Within r²SCAN, CoRuVSi3 (space group #25) is found to have a formation enthalpy of -0.4 eV/atom.

GaAlAg2S4 (space group #82) was studied in PET-MAD-S 1.6+D3(BJ) (machine-learned potential), where its formation enthalpy equals -0.8 eV/atom.

Within DFT-LDA, MoWTi2S8 (space group #25) is found to have a R at 589 nm of 33.34 %, a n(589 nm) of 3.627, a n(193 nm) of 1.494 and a k (193 nm) of 1.897.

thortveitite-type cobalt pyrophosphate (UUD spin structure) was studied in HSE, where its computed bandgap energy equals 4.4 eV.

Sc5Co4Pb (space group P4/mmm) was studied in HSE03 (remark: doubtful: it relaxed to a cell whose proportions differ from the given one's by over 8%), where its computed bandgap energy equals 0.0 eV.

Ge2Bi2S5 (space group #164) (under biaxial strain of -1.2% in the (0001) plane) was studied in rev-vdW-DF2, where its threshold energy for strong absorption (10 per micrometer) equals 1.433 eV, its R at 589 nm equals 55.49 %, its n(589 nm) equals 5.914, its k (589 nm) equals 2.311, its n(193 nm) equals 0.881 and its k (193 nm) equals 1.576.

Zn4CdSeTe4 (space group #8) (applied [0001]–[1-100] shear of +3.6%) was studied in r²SCAN, where its electron effective mass m* equals 0.13 m_0.

Hf3Ba4Se10 (space group #139) was studied in PET-MAD-S 1.6 (machine-learned potential), where its lowest zone-center optical phonon frequency (negative if imaginary) equals 11.74 cm^-1.

AgRbF6 (space group #148) was studied in r²SCAN0, where its computed direct gap E_g,dir equals 4.788 eV.

Within rVV10, GaFe4Hf3 (space group #166) is found to have a formation enthalpy of -0.3 eV/atom.

Ni3Fe2Mn2 (space group #44) was studied in PBEsol+DMFT, where its largest long-lived d-shell local moment in the paramagnetic state equals 1.108 Bohr magnetons, its highest instantaneous on-site magnetic moment of the d electrons equals 2.297 Bohr magnetons and its quasiparticle mass enhancement equals 2.061.

CdInAgSiSe4 (space group #82) was studied in r²SCAN (remark: without LO-TO splitting), where its maximum zone-center phonon frequency (no LO-TO splitting) equals 217 cm^-1.

NiCr3P4 (space group #8) was studied in GGA-PBEsol, where its computed bandgap energy equals 0.0 eV.

Within GGA-PBEsol, RhCo5Mo2 (space group #38) (under biaxial strain of +2% in the (010) plane) is found to have an atomic volume of 12 Å3/atom.

PtRh2ScB (space group #123) was studied in PET-OMat-S (machine-learned potential), where its incompressibility equals 195 GPa.

Within r²SCANh, ZnCd3S3Se (space group #38) is found to have a threshold energy for strong absorption (10 per micrometer) of 3.381 eV, a R at 589 nm of 21.07 %, a n(589 nm) of 2.696, a k (589 nm) of 0.065, a n(193 nm) of 2.923 and a k (193 nm) of 1.465.

Zn3Cu2Ir3 (space group #71) was studied in SevenNet-l3i5 (machine-learned potential), where its lowest zone-center optical phonon frequency (negative if imaginary) equals 42.73 cm^-1.

Within GGA-PBEsol, Mo3NbHf2 (space group #166) (under biaxial strain of -1% in the (0001) plane) is found to have a mean density of states in a window of roughly ±0.2 eV centred on E_F of 0.598 states/eV per atom, an E_strain of 4.018 meV per atom and a mean biaxial stress (tension positive) of -3.322 GPa.

Within DD-r²SCANH, Fe2BaP4O14 (space group #15) (remark: not the ground state) is found to have a computed bandgap energy of 5.2 eV.

TlPtAsO6 (space group P312) was studied in HSE (remark: doubtful: it includes the strain energy of another functional's geometry), where its formation enthalpy equals -0.9 eV/atom.

AlBN2 (space group #25) (pressurized to 6 GPa) was studied in r²SCAN+rVV10, where its direction-averaged hole mass m_h (harmonic mean) equals 1.188 m_0.

Within r²SCAN, Zn2Au3AgMg2Ba2 (space group #5) is found to have a calculated density of 8.001 g/cm3, an average nearest-neighbour interatomic distance of 2.822 angstrom, an a of 6.222 angstrom, a unit cell dimension b of 12.38 angstrom, a length of lattice vector c of 6.220 angstrom and a conventional unit cell angle β of 93.35 deg.

Within optPBE-vdW, Fe3Se4 (space group Fd-3m) (remark: not the ground state) is found to have a mean density of states in a window of roughly ±0.4 eV centred on E_F of 1.212 states/eV per atom, a spin polarization near E_F of -64.32 % and a highest spin magnetic moment among all atomic sites of 2.460 Bohr magnetons. When Fe3Se4 (C2/m) is measured, the ordered moment is 2.89 μB (for Fe, on one of the two iron sites, at 4.2 K, by neutron diffraction).

NbZrN2 (space group P-6m2) (on the lattice of HfZrN2) was studied in r²SCAN (remark: doubtful), where its mean carrier speed at the Fermi energy equals 4.030 10⁵ m/s.

Within EV93, ZnCu2GeSTe3 (space group #8) (under biaxial strain of +2.4% in the (001) plane) is found to have a mean density of states in a window of roughly ±0.2 eV centred on E_F of 0.040 states/eV per atom.

Zr2CoAs2 (space group P63/mmc) was studied in r²SCAN, where its formation enthalpy equals -1.0 eV/atom.

IrRuNb2O8 (space group #44) (under biaxial strain of +1.5% in the (001) plane) was studied in AM05, where its magnetic moment per atom equals 0.1 μ_B/atom.

Within GGA-PBEsol, PdRhLa2B2N2 (space group #21) (remark: doubtful: it relaxed to a cell whose proportions differ from the given one's by over 8%) is found to have a formation enthalpy of -1.1 eV/atom.

Within HSE, Na2KAsO4 (space group #121) is found to have a computed bandgap energy of 5.4 eV.

MgSnHfN (space group #63) was studied in MS-B86bl, where its mean density of states in a window of roughly ±0.2 eV centred on E_F equals 0.367 states/eV per atom.

NaMgSbI6 (space group P312) was studied in AM05 (remark: doubtful: it includes the strain energy of another functional's geometry), where its formation enthalpy equals -1.0 eV/atom.

Within GGA-PBEsol, InAu2Sb2 (space group #194) (remark: doubtful) is found to have a mean density of states in a window of roughly ±0.2 eV centred on E_F of 0.357 states/eV per atom.